NiFe (C2/m, no. 12), +1.5% isotropic strain within the (100) plane; PET-OMat-S (machine-learned potential); average volume per atom: 11 Å3/atom [lab value: unstrained NiFe (P4/mmm): volume = 11.49 Å³/atom (diffraction)]